Simulation summary

Calculations on PtCuAl (space group Ama2) with DFT (PBEsol) yield a theoretical band gap of 0.0 eV.
Calculations on Al₂Ga₂N₅Sc (space group #160) (-0.5% (0001) biaxial strain) with r2SCAN meta-GGA yield a theoretical band gap of 3.1 eV.
Calculations on hexagonal GaTe (space group P63/mmc) with SOGGA yield a theoretical band gap of 0.2 eV. In the lab, GaTe (P63/mmc) shows a smallest direct gap of 1.45 eV (film, optical transmission).
With DFT (PBEsol), we obtain for MgNY₃ (space group #221) a theoretical band gap of 0.0 eV.
With HSE06 hybrid DFT, we obtain for C15 Co₂Ti (+1% (110) biaxial strain) a theoretical band gap of 0.0 eV.
With DFT (PBEsol), we obtain for PbSnS2 (space group C2/m) a theoretical band gap of 0.0 eV. Experimentally, PbSnS2 (Pnma) has an optical gap of 1.05 eV.
With PBEsol+D3(BJ), we obtain for HgMg₂Te₅Zn₂ (space group #160) (at 2 gigapascals) a theoretical band gap of 0.8 eV.
Calculations on AlPd (space group #198) (+2.25% [110]/[001] shear strain) with HSE12s yield a theoretical band gap of 0.0 eV.
Calculations on Ag₂BiNi₃ (space group #187) with revTPSS yield a theoretical band gap of 0.0 eV.
Calculations on AgCuTlInS4 (space group I-4) (on the lattice of AgCuTlInSe4) with B3LYP yield a theoretical band gap of 0.5 eV.
Calculations on ClFO₆Sc₂Se₂ (space group #6) with DFT (PBEsol) yield a theoretical band gap of 4.0 eV.
Calculations on AlC₂LiO₆ (space group #148) with DD-r2SCANH yield a theoretical band gap of 9.0 eV.